Calculated properties

* theta-copper dialuminide [I4/mcm]: LDA aggregate shear modulus 45.6 GPa, isotropic Young's modulus 121 GPa, isotropic Poisson's ratio 0.326, c11 200 GPa, c12 80.4 GPa, c13 69.9 GPa; vs expt.: shear modulus = 41.4 GPa (4.2 K, ultrasonic pulse-echo), Young's modulus = 110 GPa, Poisson's ratio = 0.34
* chalcopyrite copper indium telluride: optB88-vdW aggregate shear modulus 18.3 GPa, isotropic Young's modulus 48.1 GPa, isotropic Poisson's ratio 0.318, c11 59.0 GPa, c12 37.2 GPa, c13 36.3 GPa; vs expt.: Young's modulus = 64 GPa (chalcopyrite, ultrasound), Poisson's ratio = 0.313